Simulation summary

monoclinic ordered TiCoSi0.5Ge0.5 (No. 11), P = 8 GPa / GAM / D(E) averaged from about 0.4 eV below to about 0.4 eV above EF 0.804 states/eV per atom
monoclinic C5H10N2Te2 (No. 15), P = 2 GPa / r²SCAN+D4 (remark: doubtful: the cell isn't fully relaxed) / atomic volume 9.6 Å3/atom
bcc Mo / AM05 / atomic volume 15.3 Å3/atom [expt.: volume 15.57 Å³/atom (diffraction)]
orthorhombic Hf3Bi2Sb (No. 63) / vdW-DF3-opt1 (remark: doubtful: it includes the strain energy of another functional's geometry) / heat of formation -0.36 eV atom⁻¹